Task: estimate the DFT-LDA result for the ordered CaSe0.5Te0.5(11-20) surface in R-3m (6.5 Å thick film).
Answer: surface energy 1.0 J/m^2

Task: estimate the GGA-PBEsol result for ordered Al0.75In0.25N in Pm-3m.
Answer: theoretical density 5.429 g/cm3, avg. NN distance rNN 2.127 Å, unit-cell edge length a 4.255 Å, mean Al–neighbor distance (6 nearest neighbors) 2.127 Å and mean In–neighbor distance (6 nearest neighbors) 2.127 Å

Task: estimate the MEAM (force field) result for Co in Im-3m.
Answer: bulk modulus B 197 GPa
In the lab, Co (hcp, P63/mmc) shows a bulk modulus of 190 GPa (polycrystal).

Task: estimate the r²SCAN result for a neutral Cr vacancy (site 2 of 2) in MoCr3B4 in Amm2 (24-atom cell).
Answer: N(E) within ~0.4 eV of EF 0.508 states/eV per atom

Q: What does GGA-PBEsol give for the ZrV2N3(10-10) surface in P-3m1 (7.8 Å thick film)?
A: The work function Φ is 4.4 eV.

Q: What does PET-MAD-S 1.6+D3(BJ) (machine-learned potential) give for BiSbSeTe2 in C2/m?
A: The enthalpy of formation is -0.3 eV per atom.

Task: estimate the SCAN result for the orthorhombic silver indium sulfide(010) surface (16.3 Å thick film) (remark: doubtful: it includes the strain energy of another functional's geometry).
Answer: surface energy 0.4 J/m^2

Task: estimate the r²SCAN result for the cubic double perovskite BYNO(110) surface (9.0 Å thick film).
Answer: E_vac − E_CBM 2.8 eV

Q: What does PBE+D3(BJ) give for Sb2Te3 (antimony telluride) in R-3m?
A: The atomic volume is 31 Å3/atom.
When Sb2Te3 (R-3m) is measured, the volume is 31.24 Å³/atom (diffraction).

Task: estimate the PBE+D3(BJ) result for CuSnO2 in P4mm.
Answer: unit-cell edge length a 3.864 Å, lattice parameter c 4.015 Å, theoretical density 5.935 g/cm3, avg. NN distance rNN 2.037 Å and average interlayer distance d 4.014 Å

Q: What does DFT-LDA give for a film, in (111) orientation, of Ag3In (thickness ≈ 10 Å, Li substituted for the outermost Ag)?
A: The work function Φ is 3.7 eV.

Task: estimate the HSE result for GeBiSbSe4 in R3m (remark: doubtful: the step to a band edge, which was taken from another method's bands, may not hold here).
Answer: computed bandgap 0.3 eV

Q: What does GGA-PBE give for a neutral N interstitial in YScGaN3 in P3m1 (24-atom cell, from the pure elements)?
A: The formation energy is 3.0 eV.

Task: estimate the GFN1-xTB (tight binding) result for ordered Ta0.5Nb0.5WSe4 in P-6m2.
Answer: N(E) within ~0.4 eV of EF 0.521 states/eV per atom

Q: What does GGA-PBEsol give for ordered Zr0.5Ti0.5GeSi in C2?
A: The unit-cell edge length a is 5.017 Å, the unit-cell parameter b is 8.575 Å, the lattice parameter c is 5.077 Å and the interaxial angle β in the conventional cell is 119.5 degrees.

Task: estimate the AM05 result for the fluorite-type titanium hydride(110) surface (10.8 Å thick film) (remark: doubtful: it includes the strain energy of another functional's geometry).
Answer: surface energy 1.9 J/m^2

Task: estimate the PBE+rVV10L result for a film, in (001) orientation, of NiSi (nickel monosilicide) (thickness: approx. 14 Å).
Answer: N(E) within ~0.2 eV of EF 0.399 states/eV per atom

Task: estimate the GGA-PBE result for the cubic palladium diselenide(001) surface (12.5 Å thick film).
Answer: N(E) within ~0.2 eV of EF 0.455 states/eV per atom

Q: What does PBE+D3(BJ) give for an ultrathin sheet of ordered GaSe0.5S0.5 in R3m (3 ML)?
A: The avg. NN distance rNN is 2.419 Å, the thickness t measured between outermost atomic centres is 20.41 Å and the average interlayer distance d is 7.834 Å.

Task: estimate the GGA-PBE result for the (100) surface of MgO in P42/mnm (5.6 Å film).
Answer: avg. NN distance rNN 1.880 Å, slab thickness between the outermost nuclei 2.309 Å and closest atom–atom distance 1.880 Å

Q: What does PBE+D3(BJ) give for PtS2 in P-3m1?
A: The unit-cell edge length a is 3.579 Å, the lattice parameter c is 4.674 Å, the theoretical density is 8.303 g/cm3, the avg. NN distance rNN is 2.392 Å and the average interlayer distance d is 4.674 Å.
Experiment gives it a = 3.54, c = 5.02 Å (CdI2 type (C6)) and a density of 7.85 g/cm³ (hexagonal, 298 K).

Q: What does GGA-PBEsol give for neutral In on the Mg site (next to 2 In and 10 Mg) in Mg5In in P-62m (36-atom supercell)?
A: The average outward breathing displacement of the defect's nearest neighbours is 0.007 Å and the maximum host-atom displacement is 0.066 Å.

Q: What does MACE-MPA-0 (machine-learned potential) give for the neutral Si vacancy in YNi2Si2 in I4/mmm (pure-element reservoirs, 25-atom supercell)?
A: The formation energy is 3.0 eV.

Task: estimate the GGA-PBEsol result for a (111) slab of auricupride (Cu3Au) (8.6 Å thick film) (remark: doubtful: the k-mesh, or the interpolation on it, may be too coarse).
Answer: N(E) within ~0.2 eV of EF 0.200 states/eV per atom